Simulation summary

SevenNet-0 (machine-learned potential) gives WS3 in P6/mmm (at 4 GPa) a mean atomic volume of 25.6 Å^3/atom.

r2SCAN+rVV10 predicts that akimotoite (magnesium metasilicate) in R3̄ (+2% uniaxial strain along [0001], other dimensions held) has a strain energy Es of 4.032 meV per atom and a uniaxial stress σ (positive in tension) of 7.282 GPa.

PET-MAD-S 1.6 (machine-learned potential) gives thallium zinc titanium sulfide (Tl₂ZnTiS₄) in C2/m a formation energy per atom of -0.95 eV per atom.

GW (G0W0 from PBE) predicts that zinc-blende aluminum nitride has a calculated electronic band gap of 4.74 eV. Experimentally, it has a band gap of 5.34 eV (zinc blende, indirect).

PBE predicts that ordered PbZr₀.₅Ti₀.₅O₃ in P4/mmm has a calculated electronic band gap of 1.69 eV.

LDA+U gives a two-dimensional structure of CdO (cadmium oxide) (remark: doubtful) a workfunction of 4.75 eV.

RPBE predicts that orthorhombic platinum silicide in Pnma has a density of states within about 0.2 eV of the Fermi energy of 0.231 states/eV per atom.

PBE gives NaAsSe₂ in R3̄m a formation energy per atom of -0.52 eV per atom.

PBE gives fcc cobalt (no spin) (remark: doubtful: it includes the strain energy of another functional's geometry) an E − E(FM start) of 182.2 meV per Co atom.

LDA gives PtNi5Al2 in R-3m (remark: doubtful) a density of states within about 0.2 eV of the Fermi energy of 0.765 states/eV per atom.

LDA gives AgInSTe in P1 (remark: doubtful: it includes the strain energy of another functional's geometry) a formation energy per atom of -0.28 eV per atom.

rigid-ion Morse (force field) gives barium strontium titanium oxide (BaSr₂Ti₃O₉) in P3̄m1 a second-order elastic constant C44 of 80.08 GPa, a Voigt-Reuss-Hill Poisson ratio ν_VRH of 0.266, a polycrystalline longitudinal sound velocity of 7.332 km s⁻¹, a polycrystalline transverse sound velocity of 4.142 km s⁻¹ and a ΘD (elastic) of 593.7 K.

mBJ predicts that potassium lithium bismuth oxide (KLi₆BiO₆) in R3̄m (remark: doubtful) has a hole effective mass (harmonic mean over directions) of 1.481 mₑ.

HSEsol predicts that β-quartz silica has a calculated electronic band gap of 7.35 eV. As measured, SiO2 (quartz, P3121) has a band gap of 9.0 eV (approximate).

r2SCAN gives WN₂ (tungsten dinitride) in P6̄m2 (+2% uniaxial strain along [1-100]) (remark: without LO-TO splitting) a highest-frequency Γ mode without LO–TO splitting of 1075 cm⁻¹.

PBEsol gives Ge2SnSe2Te in Imm2 a length of lattice vector a of 4.084 Å, a cell parameter along the b axis of 5.819 Å, a unit cell dimension c of 12.55 Å, a volumetric mass density of 6.120 g cm⁻³, a mean nearest-neighbour (NN) spacing of 2.765 Å and a smallest first-neighbour distance of tellurium of 2.795 Å.

PBE+U gives intermetallic EuIr₃Ga₂ in P6/mmm a formation energy per atom of -0.49 eV per atom.

rVV10 gives lithium bismuth niobium oxide (Li₂BiNbO₆) in P4/m (at 8 GPa) a calculated minimum direct band gap of 0.419 eV.

PBEsol gives Sn₄Ge₅C in R3m a mean atomic volume of 25.3 Å^3/atom.

r2SCAN gives ordered Al₀.₅In₀.₅ in P4/mmm a formation energy per atom of 0.20 eV per atom.

SevenNet-0+D3(BJ) (machine-learned potential) gives HfPtSe4 in P2/m (-1.2% biaxial strain in the (100) plane) a mean atomic volume of 21.5 Å^3/atom.

PBEsol gives Sn3Si5 in P3m1 a mean atomic volume of 24.8 Å^3/atom.

TPSS predicts that Pt3In3BC in Amm2 has a calculated electronic band gap of 0.00 eV.

PBE+U predicts that RbMn3VO9 in P-6c2 has a mean atomic volume of 16.3 Å^3/atom.

MS2 gives Ti2TaNbO8 in C2/m (remark: doubtful: it includes the strain energy of another functional's geometry) a formation energy per atom of -2.93 eV per atom.

PBEsol predicts that manganese ruthenium platinum nitride (Mn₆RuPtN₂) in P4/mmm (-1.5% biaxial strain in the (001) plane) (remark: doubtful) has a mean atomic volume of 10.6 Å^3/atom.

AM05 predicts that ordered Zn₃Ga₀.₅Al₁.₅O₆ in Cm (-1% biaxial strain in the (001) plane) has a calculated electronic band gap of 1.73 eV.

LAK predicts that intermetallic BaRhAgIn₂ in I4mm has a density of states within about 0.2 eV of the Fermi energy of 0.579 states/eV per atom.

PBE predicts that InTaO₄ (indium tantalate) in Cmmm (-1% biaxial strain in the (100) plane) has a mean atomic volume of 12.6 Å^3/atom. Measurements on unstrained InTaO4 (P2/c) find a volume of 11.98 Å³/atom (diffraction).

r2SCAN predicts that sodium titanium oxide (Na₂TiO₃) in C2/c has a calculated minimum direct band gap of 3.850 eV.

PBE gives Y₃Si₂Br in P3̄m1 a density of states within about 0.2 eV of the Fermi energy of 0.324 states/eV per atom.

SevenNet-l3i5 (machine-learned potential) gives Cd2ZnSSe2 in I-4m2 a VRH shear modulus G of 16.61 GPa, an E_Hill of 44.92 GPa, a second-order elastic constant C11 of 77.10 GPa, a second-order elastic constant C12 of 28.95 GPa, a second-order elastic constant C13 of 44.39 GPa and a second-order elastic constant C33 of 66.76 GPa.